GeSi5P7N (Pm) by PBE → volume 21.2 Å^3/atom
α-lithia by MACE-MPA-0 (machine-learned potential) → volume 8.4 Å^3/atom; vs measured: volume 8.23 Å³/atom (diffraction)
rhombohedral rubidium hexafluoroantimonate (RbSbF6) (R-3, rhombohedral) by r2SCAN+D3(BJ)-ATM → volume 15.7 Å^3/atom
monoclinic In2GaSb2As (Cm, monoclinic) by MACE-MPA-0 (machine-learned potential) → volume 31.7 Å^3/atom
orthorhombic Hf2CoNi3Si4 (C222, orthorhombic) by PBEsol → volume 13.2 Å^3/atom
trigonal CoAl2 (P-3m1, trigonal) by MACE-MPA-0 (machine-learned potential) → volume 14.1 Å^3/atom
cubic Mo6RhNi (Pm-3, cubic) by PBE → volume 15.0 Å^3/atom
Y2ZrSiO7 (Cm) by MACE-MPA-0 (machine-learned potential) → volume 15.1 Å^3/atom
YGaAlN3 (Imm2) by PET-OMat-S (machine-learned potential) → volume 11.2 Å^3/atom
monoclinic In2Sc3N5 (C2/m, monoclinic) by PBEsol → volume 11.8 Å^3/atom
Fe6PtNi (P-6m2) by r2SCAN → volume 12.6 Å^3/atom
Si4GeC3 (P3m1) by PET-MAD-S 1.6 (machine-learned potential) → volume 13.2 Å^3/atom
MnNi2Al (Fm-3m) by PBEsol → volume 11.7 Å^3/atom
trigonal Pb2SbAs3O12 (P312, trigonal) by SevenNet-l3i5 (machine-learned potential) → volume 13.8 Å^3/atom
TaVN2 (Imm2) by PBEsol → volume 9.6 Å^3/atom
monoclinic magnesium metasilicate (MgSiO3) (C2/m, monoclinic) by MACE-MPA-0 (machine-learned potential) → volume 9.4 Å^3/atom; vs measured: MgSiO3 (Pbca): volume 10.40 Å³/atom (diffraction)
wurtzite lithium bromide (P63mc, hexagonal) by PBEsol → volume 24.9 Å^3/atom; vs measured: LiBr (Fm-3m): volume 20.81 Å³/atom (diffraction)
baddeleyite-type TiO2 (P21/c) by PET-OMAD-S (machine-learned potential) → volume 9.5 Å^3/atom; vs measured: volume 8.68 Å³/atom (diffraction)
TaNbO4 (Pmmm) by r2SCAN → volume 11.8 Å^3/atom
trigonal In2CO (P3m1, trigonal) by MACE-MPA-0 (machine-learned potential) → volume 16.8 Å^3/atom
Sn5GeN8 (Pm) by PBEsol → volume 15.6 Å^3/atom
orthorhombic Co3Ag (Pmmn, orthorhombic) by PET-OMat-S (machine-learned potential) → volume 12.7 Å^3/atom
tetragonal Y2PBr3 (P4/mmm, tetragonal) by MACE-MPA-0 (machine-learned potential) → volume 30.5 Å^3/atom
monoclinic MgZn3CdO5 (Cm, monoclinic) by PBEsol → volume 12.6 Å^3/atom
monoclinic Ga3AsP2O12 (C2, monoclinic) by PBEsol → volume 13.3 Å^3/atom
Pt4SiGe3 (Pm) by PBE → volume 16.5 Å^3/atom
rhombohedral AlBSb2 (R3m, rhombohedral) by PET-MAD-S 1.6 (machine-learned potential) → volume 23.6 Å^3/atom
rhombohedral MgCd3S2Te2 (R3m, rhombohedral) by PET-OMAD-S (machine-learned potential) → volume 28.8 Å^3/atom
Cr3CuC (Pm-3m) by MACE-MPA-0 (machine-learned potential) → volume 11.2 Å^3/atom
monoclinic SnPtS4 (P2/m, monoclinic) by PBE+D3(BJ) → volume 20.1 Å^3/atom
Ga5AlN3As3 (Pm) by PBEsol → volume 16.2 Å^3/atom
monoclinic La2ScInO6 (P21/c, monoclinic) by SevenNet-0 (machine-learned potential) → volume 14.0 Å^3/atom